Calculated properties

Within PET-OMAD-S (machine-learned potential), PbCd₅S₆ (R3) is found to have a mean atomic volume of 26.1 A^3/atom.

Within DFT-HSE06, BeZn₃Se₂Te₂ (Pmm2) is found to have a calculated bandgap energy of 2.35 eV.

Within DFT-HSE06, magnesium oxide ((110) plane strained biaxially by +3.6%) is found to have a calculated bandgap energy of 5.79 eV. Experiment gives unstrained MgO (Fm-3m) a band gap of 7.77 eV (reflectance).

Within DFT-HSE06, ordered LaAl₁.₅Ga₀.₅ (Pmm2) (with the lattice vectors of La₂Al₃Si) (remark: doubtful) is found to have a density of electronic states g(E) within roughly 0.2 eV on either side of the Fermi level of 0.473 states/eV per atom.

Within rMS-RPBEl, WC-type tungsten mononitride is found to have a mean atomic volume of 10.2 A^3/atom. Measurements on WN (P-6m2) find a volume of 10.23 Å³/atom (diffraction).

RePd₂PtO₆ (Cmmm) was studied in DFT-HSE06 (remark: doubtful: it relaxed to a cell whose proportions differ from the given one's by over 8%), where its ΔE_f equals -0.46 eV per atom.

PbSnSe2 (Pmmn) was studied in DFT-r2SCAN, where its unit-cell parameter a equals 4.306 Å, its unit-cell parameter b equals 6.120 Å, its cell parameter along the c axis equals 8.625 Å, its density ρ equals 7.070 g/cm³ and its mean NN distance equals 3.018 Å.

Within r2SCAN+D3(BJ), AsSe₄SF (P1) (remark: doubtful) is found to have an ε(0) of 7.8.

Within PET-OMat-S (machine-learned potential), Ta3VSn4 (Amm2) is found to have a ΔE_f of 0.06 eV per atom.

Mo₂AlRh (Cmmm) was studied in DFT-HSE06, where its ΔE_f equals -0.23 eV per atom.

Within DFT-HSE06, YMn2Ga2C (P4/mmm) (-1% uniaxial strain along [100]) (remark: without LO-TO splitting) is found to have a highest Γ-point phonon frequency of 552 cm⁻¹.

Ag3Al5 (P-6m2) was studied in DFT (LDA), where its mean atomic volume equals 15.9 A^3/atom.